First-principles data

With DFT-HSE06, we obtain for a NbNiO₄(001) slab in P2/c, no. 13 (thickness t = 5.0 Å) (remark: doubtful: this k-mesh is coarse for a metal) an EA of 6.09 eV. When InN (P63mc) is measured, the electron affinity is 5.7 eV. Calculations on the (10-10) surface of wurtzite InN in P63mc (9.2 Å film) with DFT-HSE06 yield an EA of 4.66 eV. With DFT-PBE, we obtain for a digold trisulfide(010) slab in Fdd2, no. 43 (thickness t = 7.2 Å) a surface formation energy of 0.32 J/m^2. Calculations on a neutral Pt vacancy in L12 Pt₃Y in Pm3̄m, no. 221 (Pt-rich limit, 32-atom supercell) with DFT-PBEsol (remark: doubtful) yield a defect formation enthalpy ΔHf of 1.72 eV. Calculations on Ta₂YLaO₈ in C2, no. 5 with DFT-PBEsol yield a hole eff. mass (directional harmonic avg.) of 2.071 m_e. Calculations on TiZrLi₄O₆ in C2, no. 5 with PBE+U yield a calculated bandgap of 3.25 eV. With WC, we obtain for a free-standing 2D crystal of W₄S₇Te in Cm, no. 8 (2 layers thick) (remark: doubtful) an ionization potential of 5.69 eV. With vdW-DF-cx, we obtain for Ni2Al3In3 in P2/m a volume per atom of 17.7 Å^3/atom. Experiment gives undoped WMoS4 (alloy, P63/mmc) a band gap of 1.4 eV (photoluminescence at ambient conditions). Calculations on a neutral Mo antisite on the S site (next to 3 Mo) in WMoS₄ in P6̄m2, no. 187 (biaxial ε∥ = -1% on (0001), 24 atoms/cell) with PBE0 yield a calculated largest gap near EF of 1.804 eV and a calculated energy of the lowest unoccupied state relative to the highest occupied state of 1.804 eV. With LDA (VWN), we obtain for Ta3C2N in R32 (remark: doubtful: it includes the strain energy of another functional's geometry) a mixing enthalpy with respect to P6̄m2 TaN and P6̄m2 TaC of -26.03 meV per atom. As measured, NaCl (Fm-3m) has an ionisation energy of 8.54 eV (photoelectric threshold). Calculations on the (001) surface of rock-salt NaCl in Fm-3m (5.6 Å film) with SCAN yield an ionization potential of 7.18 eV. With Stillinger-Weber (force field), we obtain for a wurtzite zinc(II) sulfide(101̄0) slab (thickness t = 16.7 Å) a surface formation energy of 1.03 J/m^2. With DFT-PBE, we obtain for an AlGaCu₂O₄(112̄0) slab in P3̄m1, no. 164 (thickness t = 5.8 Å) an ionization potential of 4.69 eV. Calculations on a NiFe₅(010) slab in Cmmm, no. 65 (thickness t = 3.9 Å) with DFT-PBEsol yield a mean nearest-neighbour distance of 2.381 Å, a film thickness measured between the outermost atomic centers of 1.947 Å and a minimum interatomic distance of 2.325 Å. Calculations on GaBNSb in Pmn2₁, no. 31 with DFT (LDA) yield a calculated bandgap of 0.00 eV. With DFT-PBEsol, we obtain for a cobalt monotelluride(101̄0) slab in P6₃/mmc, no. 194 (thickness t = 10.0 Å) a surface formation energy of 0.72 J/m^2.